[N12] BaAl in Imma: atomic volume = 31 Å³/atom
[DFT (PBEsol)] HfSnO₄ in Pnc2: atomic volume = 12 Å³/atom
[TM] NbZrCN in R3m: atomic volume = 12 Å³/atom
[GFN1-xTB (tight binding)] TiRh7 in Fm-3m, +2% biaxial strain in the (001) plane: atomic volume = 14 Å³/atom
[DFT (r2SCAN)] CaCuBiTe3 in P21/m: atomic volume = 31 Å³/atom
[GAM] TaNb₂W₂Ti in Cmmm: atomic volume = 17 Å³/atom
[DFT (PBEsol)] CaYIr₃Rh in R3m: atomic volume = 17 Å³/atom
[DFT (r2SCAN)] ScPdNiGa in F-43m: atomic volume = 15 Å³/atom
[PET-OMat-S (machine-learned potential)] CuAl in Pnma: atomic volume = 14 Å³/atom; vs experiment: CuAl (C2/m): volume 14.03 Å³/atom (diffraction)
[rev-vdW-DF2] Rh3In in I4/mmm: atomic volume = 15 Å³/atom
[PET-OMAD-S (machine-learned potential)] Mg₃Zr in P4/mmm: atomic volume = 22 Å³/atom
[PET-OMAD-S+D3(BJ) (machine-learned potential)] Zn3CdO2S2 in C2, +3% biaxial strain in the (001) plane: atomic volume = 16 Å³/atom